{"formula": "PtTl2", "sg": "I4/mcm", "case": "compare: mixture", "xc": "PBEsol", "volume in PBEsol [Å³ per atom]": 21.81, "formation energy in PBEsol [eV per atom]": -0.078, "expt.": "volume 21.58 Å³/atom (diffraction)"}